C6H2Cl3NO2 (P-1): calculated and measured properties

Volume. Calculations give 13.84 Å³/atom with r²SCAN+rVV10. Experiment gives 14.80 Å³/atom (293 K, diffraction).